1. LuHfTaO6 (Cc, no. 9): G0W0@r2SCAN lowest direct r2SCAN+G0W0 bandgap 6.02 eV, Eg,dir − Eg (G0W0 on r2SCAN) 0.03 eV
2. CsBaI3 (Cmcm, no. 63): r2SCAN+rVV10 ρ 4.27 g cm⁻³, E_compound − E_competing phases 48 meV per atom, cohesive energy 3.42 eV/atom; vs measured: CsBaI3 (phase not stated): density = 4.8 g/cm³ (single crystal, Eu-doped)
3. Y4CdS7 (Cm, no. 8): r2SCANh computed E_gap 2.05 eV
4. NaEu2Cl6 (P-3, no. 147): r2SCAN ρ 4.21 g cm⁻³, cohesive energy 3.99 eV/atom, electronic DOS g(EF) 1.22 per eV per atom
5. Li5Mg3MoO8F (R3, no. 146): r2SCAN ρ 3.58 g cm⁻³, cohesive energy 4.92 eV/atom
6. TlAtF6 (P3m1, no. 156): r2SCAN enthalpy of formation -1.90 eV/atom
7. α-NaN3: a fit to the RPA's screening (on r2SCAN's bands) inverse screening length 1.33 Å⁻¹
8. LuNpN2 (P4/nmm, no. 129): r2SCAN, from the elastic constants compressional wave speed in the polycrystal 4.96 km s⁻¹, polycrystalline transverse sound velocity 2.86 km s⁻¹, Debye characteristic temperature from elastic data 390 K
9. Ni4Al4GeSi (P3m1, no. 156): r2SCAN ρ 5.59 g cm⁻³, E_compound − E_competing phases 14 meV per atom, cohesive energy 4.71 eV/atom, electronic DOS g(EF) 0.19 per eV per atom
10. CoMnSe2 (P-4m2, no. 115): r2SCAN average volume per atom 23.1 Å³ per atom
11. Mg3FeAl9Si5 (P-62m): PBE average volume per atom 16.7 Å³ per atom; vs measured: volume = 16.80 Å³/atom (diffraction)
12. Ta2Ir2InSb (I-42d, no. 122): PBE ρ 13.50 g cm⁻³, cohesive energy 6.41 eV/atom
13. CsLi2CuF5 (C2/c, no. 15): r2SCAN (remark: the magnetic order is undecided) maximum magnetic moment on an individual atom 0.76 μ_B, volume magnetization μ0M 0.08 T, E(lowest non-FM order) − E(FM) 0.0 meV per magnetic atom
14. CaSnP2Se6 (P21, no. 4): HSE06 computed E_gap 2.40 eV
15. Cu2MgSnS4 (P-42m): HSE06 computed E_gap 1.35 eV; vs measured: Cu2MgSnS4 (I-42m): band gap = 1.6 eV
16. NaMnCl3 (P-6c2, no. 188): r2SCAN+U ρ 2.49 g cm⁻³; vs measured: NaMnCl3 (ilmenite type, R-3): density = 2.62 g/cm³ (293 K, immersion in toluene)
17. FeCo2Ir5 (C2/m): r2SCAN E(lowest non-FM order) − E(FM) -63 meV per magnetic atom
18. LiLa4CoO8 (C2/m): HSE06 computed smallest direct band-gap energy Eg,dir 4.15 eV, ρ 6.94 g cm⁻³
19. CaNb2N2 (R-3m), compare: mixture: PBEsol against the same mixture formation energy with respect to competing phases (PBEsol) 57 meV per atom
20. KZn4BiAs2 (R-3m, no. 166): r2SCAN enthalpy of formation -0.27 eV/atom
21. AgI (P-3m1): HSE06 computed smallest direct band-gap energy Eg,dir 2.56 eV; vs measured: AgI (wurtzite, P63mc): band gap = 2.8 eV (300 K)
22. ScMn6GaGe5 (P-6m2, no. 187): r2SCAN enthalpy of formation -0.28 eV/atom
23. W2Be10C7 (R-3m): r2SCAN+rVV10 average volume per atom 7.4 Å³ per atom
24. TaMn (Pm-3m): PBE magnetization M 0.00 Bohr magnetons per atom